DFT results

PBEsol predicts that AgC2N3 (Pnma, No. 62) ((100) plane strained biaxially by -1.2%) has a volume of 15 Å³ per atom. In experiments on unstrained AgC2N3 (Pnma), the volume is 14.53 Å³/atom (diffraction).